DFT results

According to BLYP, In₃HgCd₂Sb₃S₃ [Cm] has a theoretical band gap of 0.00 eV.
According to DFT (r2SCAN), Na₂SeI₄ [I4/mmm] has a mass per unit volume of 3.954 g/cm^3, an average distance from each atom to its closest neighbor of 3.005 Å, a length of lattice vector a of 7.925 Å, a c-axis length of 8.460 Å and an average distance from the Na site to its 8 nearest neighbors of 3.510 Å.
According to DFT (r2SCAN), InMn₂CuS₄ [I4̄2m] (on the lattice of CuMn2InSe4) has a theoretical smallest direct gap of 1.066 eV.
According to CHGNet 0.3.0 (machine-learned potential), ilmenite-type LiNbO3 [R-3] (+1% biaxial strain in the (11-20) plane) has a volume of 11.8 Å3/atom. Experiment gives unstrained LiNbO3 (R-3) a volume of 11.26 Å³/atom (diffraction).
At the hybrid DFT (HSE06) level, VCaO₂ [R3̄m] (remark: not the ground state) shows a theoretical band gap of 1.83 eV.
According to DFT (LDA), Al₂GaInAs₂Sb₂ [P2] (remark: doubtful: the gap is so narrow that the bands may be inverted) has a me* of 0.13 m0.
According to DFT (r2SCAN), Ba2AsCl [P4/mmm] has a mass per unit volume of 4.442 g/cm^3, an average distance from each atom to its closest neighbor of 3.236 Å, a length of lattice vector a of 4.716 Å, a c-axis length of 6.472 Å and an average distance from the Ba site to its 6 nearest neighbors of 3.302 Å.
At the DFT (r2SCAN) level, Al₄V₃MnY₂C₂ [Fmmm] (remark: not the ground state) shows a ΔEf of -0.41 eV atom⁻¹.
At the DFT (r2SCAN) level, AgSrI₂Br [C2] shows a harmonic average of the effective mass of holes over crystal directions of 1.824 m0.
According to DFT (LDA), In₂Tl₃Cl₂Br₃ [Cm] (-1.2% biaxial strain in the (001) plane) has a total energy per atom referenced to zero strain of 0.647 meV/atom and an average in-plane normal stress (+ tensile, − compressive) of -0.270 GPa.
At the hybrid DFT (HSE06) level, MgK₂H₄ [I4/mmm] shows a theoretical band gap of 4.50 eV.
According to r2SCAN+D3(BJ), beta-InSe (+2% uniaxial strain along [1-100], other dimensions held) has a total energy per atom referenced to zero strain of 2.501 meV/atom and a uniaxial normal stress (compression negative) of 1.340 GPa.